First-principles data

- Be31InAsTe31 (Cm): HSE06 calculated band gap 2.42 eV
- MgHf3Zn2Al18 (Pmm2): r²SCAN volume 16.5 Å³/atom
- BiInO3 (Pnma, orthorhombic): r²SCAN+rVV10 density 9.08 g/cm³, energy above competing phases 23 meV/atom, cohesive energy 4.35 eV/atom
- Hf4Ge7MoF32 (Pm), (10-1) surface: r²SCAN+rVV10 surface energy 0.16 J/m2
- Fe7CoN2 (Fm-3m, cubic): r²SCAN formation energy -0.05 eV/atom
- B20 FeGe: OFR2 volume 12.2 Å³/atom; vs experiment: volume 12.89 Å³/atom (diffraction)
- NaGaO2 (Pna21): HSE06 calculated least direct gap 4.66 eV, calculated band gap with spin-orbit coupling 4.66 eV
- TlVO3 (Pnma, orthorhombic): r²SCAN shear modulus 8 GPa, Young's modulus 21 GPa
- (001)-oriented ScTe3 surface (P21/m, monoclinic): r²SCAN+D4 work function 5.19 eV
- nickeline (NiAs), (10-10) face, slab: large: RPBE adsorption energy of H by RPBE 0.12 eV, adsorption energy of CH3 by RPBE 1.00 eV, adsorption energy of H less that of CH3 by RPBE -0.88 eV
- Pd3B (Pnma, orthorhombic), interstitial H atom (H_i): r²SCAN binding energy of one added H atom -0.22 eV, volume that one added H atom takes up 2.4 Å³, change of the cell's net moment with one H atom added 0.00 μB
- KLaMg3TiSb2TeO15 (P-3): r²SCAN formation energy -2.40 eV/atom
- CdZnBe2Te4 (Pmn21, orthorhombic): derived from a search for surface states (r²SCAN+rVV10) (remark: may differ on a face or cut of like energy) share of the crystal's semilocal gap that the face keeps 100 %
- Bi2Mg8O11 (P-1, triclinic): r²SCAN+U calculated least direct gap 1.78 eV
- (110)-oriented Pb2Lu2O7 surface (Fd-3m, cubic): r²SCAN (remark: may be polar) surface energy 1.15 J/m2
- RbNbMo2Se6 (P-62m, hexagonal): r²SCAN+rVV10 density 5.37 g/cm³, energy above competing phases -26 meV/atom, cohesive energy 4.58 eV/atom
- Sr32Ge7RuN32 (C2, monoclinic): r²SCANh calculated band gap 0.66 eV
- Ti2ON (R-3m, rhombohedral): r²SCAN formation energy -2.33 eV/atom
- Ba12Sr4Ca7Mo8O45(BO3) (P1, triclinic): HSE06 calculated band gap 1.38 eV
- hexagonal antiperovskite Ba3SbN (P63/mmc, hexagonal): r²SCAN+rVV10 density 5.59 g/cm³, energy above competing phases -138 meV/atom, cohesive energy 3.99 eV/atom
- CsLuZn2Te4 (P-3m1): r²SCAN+rVV10 formation energy -1.01 eV/atom
- Al4SiC4 (Pnma, orthorhombic): r²SCAN volume 11.1 Å³/atom; vs experiment: Al4SiC4 (P63mc): volume 11.20 Å³/atom (298 K, diffraction)
- (111)-oriented CaCl2 surface (Pa-3, cubic): r²SCAN+rVV10 ionization energy 7.97 eV
- Zr8B5AsN4 (P63/mmc): r²SCAN bulk modulus 221 GPa
- V3Pd22In7 (Fmmm, orthorhombic): r²SCAN magnetisation 0.00 T, size of the spin polarisation at Fermi level 0.00 %
- Ga2GeS (P-4m2, tetragonal): r²SCAN calculated least direct gap 0.44 eV
- CaSiF6 (P-1, triclinic): r²SCAN density 3.34 g/cm³, cohesive energy 5.25 eV/atom; vs experiment: CaSiF6 (phase not stated): density 2.66 g/cm³ (291 K)
- Mg2FeMoN4 (Pc, monoclinic): r²SCAN volume 12.5 Å³/atom
- ReRuAlSi2 (Cmcm, orthorhombic): r²SCAN volume 13.1 Å³/atom
- Ac2O3 (I-42d): r²SCAN volume 20.8 Å³/atom; vs experiment: Ac2O3 (P-3m1): volume 18.16 Å³/atom (diffraction)
- NaNbN2 (R-3m, rhombohedral): HSE06 calculated band gap 1.91 eV
- ZnAlPS (Pmn21, orthorhombic): r²SCAN volume 20.0 Å³/atom